Crystal & Symmetry & Case & Functional & Remark & Result & lab value \\
\hline
platinum thallium fluoride (PtTl₂F₆) & No. 164 & - & BEEF-vdW & - & electron effective mass m* 2.17 m_e & - \\
potassium lithium molybdenum oxide (KLiMoO₄) & No. 82 & cell parameters taken from KLiCrO₄ & HSE06+BSE & - & binding energy of the lowest Q = 0 exciton 3.341 eV; first bright exciton energy EX 3.230 eV; n_BSE(589 nm) 1.720 & - \\
YZrN2 & P4/mmm & - & PET-OMat-S (machine-learned potential) & without LO-TO splitting & highest Γ-point phonon frequency 508 cm^-1 & - \\
Ir-Pt-Ag-Al compound IrPtAg₂Al₄ & No. 99 & under uniaxial strain of -1.5% in the [100] direction & DFT (PBEsol) & - & average volume per atom 14.9 Å³ per atom & - \\
rubidium manganese antimonide (RbMnSb) & No. 129 & - & DFT-LDA & not the ground state & theoretical VBM–CBM gap 0.00 eV & - \\
titanium tin platinum sulfide (TiSnPt₂S₈) & No. 12 & under uniaxial strain of -0.8% in the [001] direction & r2SCAN meta-GGA & - & longest Pt bond length in the first coordination shell 2.409 Å; average Poisson strain 0.184 % & - \\
orthorhombic perovskite BaTiO₃ & - & - & PET-OMat-S (machine-learned potential) & - & average volume per atom 13.6 Å³ per atom & volume = 12.85 Å³/atom (diffraction) \\
Mg2CdI6 & C2/m & - & DFT-LDA & - & average volume per atom 32.8 Å³ per atom & - \\
BaCu2Se2 & Pnma & +2.4% biaxial strain in the (001) plane & r2SCAN meta-GGA & - & longest Cu bond length in the first coordination shell 2.836 Å; (001) out-of-plane strain -1.704 % & - \\
lead cadmium tin telluride (PbCdSnTe₃) & No. 156 & under biaxial strain of +1.2% in the (0001) plane & vdW-DF3-opt2 & - & density of states N(E) averaged over approximately EF ± 0.2 eV 0.082 states/eV per atom; strain energy 1.201 meV/atom; mean in-plane stress σ∥ (positive = tensile) 0.690 GPa & - \\
Sc-Hf-Ir-Co compound ScHfIrCo & No. 216 & (110) in-plane biaxial strain of +2%, no out-of-plane cell relaxation & vdW-DF & - & density of states N(E) averaged over approximately EF ± 0.2 eV 0.579 states/eV per atom; Fermi velocity averaged over the Fermi surface 3.678 10⁵ m/s; spin polarization ratio near the Fermi energy 16.69 %; largest on-site spin moment 0.953 μB & - \\
Ti-Ru compound Ti₃Ru & No. 123 & - & HSE06 hybrid DFT & doubtful: it includes the strain energy of another functional's geometry & energy relative to the Immm phase 47.24 meV/atom & - \\
Al2 Ga3 P2 Sb3 & No. 119 & [110], [001] shear strain component = +1.5% & HSE06 hybrid DFT & - & nearest-neighbor distance averaged over all atoms 2.503 Å; distance from aluminum to the closest atom in its first coordination shell 2.429 Å; longest Al bond length in the first coordination shell 2.630 Å & - \\
ordered ZrGa₀.₇₅Al₀.₂₅ & No. 25 & - & r2SCAN meta-GGA & - & formation energy per atom -0.67 eV atom⁻¹ & - \\
Cd2 Hg1 Se1 Te3 Zn1 & No. 25 & - & TASK & - & electron effective mass m* 0.11 m_e & - \\
SrPtPb & P213 & +3% biaxial strain in the (001) plane & r2SCAN meta-GGA & - & ρ_calc 8.771 g/cm³; nearest-neighbor distance averaged over all atoms 2.859 Å; distance from platinum to the closest atom in its first coordination shell 2.702 Å; longest Pt bond length in the first coordination shell 2.710 Å; (001) out-of-plane strain -3.107 % & - \\
magnesium molybdenum nitride (Mg₃MoN₄) & No. 31 & under biaxial strain of -0.75% in the (010) plane & DFT (PBEsol) & - & strain energy 0.904 meV/atom; mean in-plane stress σ∥ (positive = tensile) -1.362 GPa & - \\
Cr3Fe5 & Cmmm & -2% biaxial strain in the (001) plane & DFT (PBEsol) & doubtful & density of states N(E) averaged over approximately EF ± 0.2 eV 1.112 states/eV per atom; spin polarization ratio near the Fermi energy -20.72 %; largest on-site spin moment 0.814 μB; strain energy 9.088 meV/atom; mean in-plane stress σ∥ (positive = tensile) -7.073 GPa & - \\
Al3 As3 Ga3 P1 Sb2 & No. 8 & under uniaxial strain of +1.5% in the [100] direction & PBEsol0 & - & theoretical VBM–CBM gap 2.15 eV & - \\
Ni2AuAgIn2 & Amm2 & - & HSE06 hybrid DFT & doubtful: it includes the strain energy of another functional's geometry & formation energy per atom -0.10 eV atom⁻¹ & - \\
Pd2SSe & P-4m2 & - & SevenNet-0 (machine-learned potential) & - & formation energy per atom -0.39 eV atom⁻¹ & - \\
B3 Ca2 N6 Na1 Sr2 & No. 69 & - & AM05 & - & theoretical minimum direct band gap 2.889 eV & - \\
Ta-Ni-Cd compound TaNi₆Cd & No. 123 & under biaxial strain of -3% in the (001) plane & DFT-LDA & - & average volume per atom 11.4 Å³ per atom & - \\
AgAlS2 & P3m1 & - & DD-RSH-CAM & - & theoretical VBM–CBM gap 3.00 eV & AgAlS2 (I-42d): band gap = 3.13 eV (single crystal, room-temperature gap) \\
Ca4S3 & R-3m & - & DFT (PBEsol) & - & single-crystal elastic constant C33 87.39 GPa; single-crystal elastic constant C44 22.32 GPa; isotropic Poisson ratio (VRH) 0.256; longitudinal acoustic velocity (polycrystalline average) 5.830 km/s; polycrystalline shear wave velocity 3.338 km/s; θD from elastic constants 376.9 K & - \\
Co-In compound Co₂In & No. 194 & - & PBEsol+SOC & - & net magnetic moment μ 0.85 μB per atom & - \\
Rb2CaMgSb2 & P-4m2 & +1% uniaxial strain along [001], other dimensions held & SCAN0 & - & theoretical minimum direct band gap 2.659 eV; strain energy 0.273 meV/atom; axial stress under uniaxial loading (tensile positive) 0.306 GPa & - \\
Y-Sn compound YSn₂ & No. 191 & - & r2SCAN meta-GGA & - & density of states N(E) averaged over approximately EF ± 0.2 eV 0.696 states/eV per atom; Fermi velocity averaged over the Fermi surface 6.225 10⁵ m/s & - \\
Ag-Ga compound Ag₄Ga₃ & No. 107 & - & r2SCAN meta-GGA & - & average volume per atom 17.2 Å³ per atom & - \\
scandium silver telluride (ScAgTe₂) & No. 156 & - & r2SCAN meta-GGA & - & theoretical minimum direct band gap 1.241 eV & - \\
Ta4InGa & C2/m & -1% biaxial strain in the (001) plane & CHGNet 0.3.0 (machine-learned potential) & - & average volume per atom 18.2 Å³ per atom & - \\
iron selenide (FeSe) & No. 194 & - & DFT-LDA & doubtful: it relaxed to a cell whose proportions differ from the given one's by over 8% & formation energy per atom -0.22 eV atom⁻¹ & formation enthalpy = -75 kJ/mol (NiAs type, 298 K) \\